B20 CoSi, under biaxial strain of +1% in the (111) plane; DFT-PBE; lowest optical phonon frequency at Γ (imaginary shown as negative): 179.7 1/cm
SnGe2Se3 in P-3m1, +3% biaxial strain in the (0001) plane; AM05; strain energy: 12.14 meV per atom; avg. in-plane stress (+ = tension): 2.747 GPa
NbTiMoN3 in Amm2, -1.6% biaxial strain in the (001) plane; optB88-vdW; volume: 10.1 A^3/atom
CdZnGe2O6 in R3, #146; DFT-PBEsol (remark: doubtful); orientationally averaged effective hole mass (harmonic average): 2.493 m₀
Al5P3Sb2 in R3m, #160; DFT (r2SCAN); electron band mass: 0.36 m₀
2H-WSe2, under biaxial strain of +1% in the (0001) plane; DFT (LDA); lowest optical phonon frequency at Γ (imaginary shown as negative): 24.82 1/cm
Co3Ni2Cu in P-3m1, #164; rev-vdW-DF2; magnetic moment per atom: 0.98 μ_B/atom
WMoSe2Te2 in P3m1, #156, strained +6.75% in shear between [11-20] and [0001]; PBE+D3(BJ); mean nearest-neighbour distance: 2.593 Å; shortest bond length from Se to its first coordination sphere: 2.532 Å; maximum first-shell bond length around selenium: 2.551 Å
rock-salt InN, +1.6% uniaxial deformation along [001]; DFT-PBE; crystallographic density Dx: 8.146 g/cm^3; mean nearest-neighbour distance: 2.343 Å; shortest bond length from In to its first coordination sphere: 2.343 Å; maximum first-shell bond length around indium: 2.392 Å; mean strain normal to the load axis: -0.470 %; vs experiment: unstrained InN (wurtzite, P63mc): density 6810 kg/m³ (300 K)
CdGe2HfO5 in P3m1, #156, constrained to the ZnGe2HfO5 lattice; rev-vdW-DF2; mean nearest-neighbour distance: 2.082 Å; average nearest-neighbor distance at the 3-coordinate Cd site: 2.079 Å
La2O3 in P-3m1, #164, under biaxial strain of -1.2% in the (10-10) plane; PET-MAD-S 1.6 (machine-learned potential) (remark: without LO-TO splitting); highest-frequency Γ mode without LO–TO splitting: 451 1/cm; vs experiment: unstrained La2O3 (P-3m1): highest zone-centre phonon 408 cm⁻¹ (single crystal, Raman spectroscopy)
InGaSe2, two-dimensional crystal, +2% uniaxial strain along the shortest lattice vector, other dimensions fixed; DFT-PBEsol; strain energy: 2.178 meV per atom; in-plane uniaxial stress (+ tensile, − compressive): 1.158 N/m
HfTi3O8 in C222, #21; DFT-PBEsol; static dielectric constant κ: 96.6
SrAl2Se4 in Cccm, on the lattice of SrGa2Se4; DFT (r2SCAN); theoretical minimum direct energy gap: 3.689 eV
Cr3CuN in Pm-3m; PET-OMat-S (machine-learned potential); formation energy: -0.11 eV atom⁻¹
ZrSi2-type HfGe2, (001) plane strained biaxially by +1%, remaining dimensions unchanged; PET-OMAD-S (machine-learned potential); strain energy: 2.702 meV per atom; avg. in-plane stress (+ = tension): 2.421 GPa
W4Se7Te in Cm, #8; GFN1-xTB (tight binding) (remark: doubtful); electron band mass: 0.57 m₀
Co5Pd3Si2Ge2 in Pmm2, #25; PET-OMat-S (machine-learned potential); volume: 12.6 A^3/atom
SrCaZr2O6 in P4/mmm, #123; rigid-ion Morse (force field); volume: 14.2 A^3/atom
ZrSiO4 in F-43m, #216; DFT-PBE; volume: 23.8 A^3/atom; vs experiment: ZrSiO4 (I41/amd): volume 10.94 Å³/atom (diffraction)
GaAlN2 in Cm, #8; DFT-PBE; electron band mass: 0.23 m₀
WMoO6, two-dimensional crystal, +3% equibiaxial in-plane strain; hybrid DFT (HSE06); theoretical minimum direct energy gap: 1.602 eV
CsTlTiH6 in P3m1, #156; DFT-PBEsol; static dielectric constant κ: 24.5
Cd2SeTe in R3m, +2% biaxial strain in the (0001) plane; HSE06@PBE; theoretical minimum direct energy gap: 0.785 eV
Bi2FeAlO6 in P4/mmm, at 3 GPa; DFT-PBEsol; electronic DOS in a window of about ±0.2 eV centered on the Fermi energy: 0.298 states/eV per atom; spin polarization ratio near the Fermi energy: -58.82 %
3R-MoSe2 in R3m, #160, under biaxial strain of +1% in the (0001) plane; DFT (LDA); volume: 19.5 A^3/atom
Fe2Ni5 in R-3m, #166; EAM (force field); lowest optical phonon frequency at Γ (imaginary shown as negative): 58.09 1/cm
Ga3Al2P2As3 in Imm2, #44; HSE06@PBE; theoretical band-gap energy: 2.02 eV
Ga2AlAs2Sb in P3m1; DFT (r2SCAN); G_Hill: 41.18 GPa; E_Hill: 102.2 GPa; stiffness matrix element C11: 127.6 GPa; stiffness matrix element C12: 38.62 GPa; stiffness matrix element C13: 30.56 GPa
AgCuAl2Se4 in I-4; SCAN; electron band mass: 0.15 m₀
Si2GeSn in P3m1, #156, +1.5% uniaxial deformation along [0001]; GFN1-xTB (tight binding); volume: 25.1 A^3/atom
chalcopyrite CuGaS2 in I-42d, started as I-42d; DFT (r2SCAN); volume: 18.8 A^3/atom; vs experiment: volume 18.72 Å³/atom (diffraction)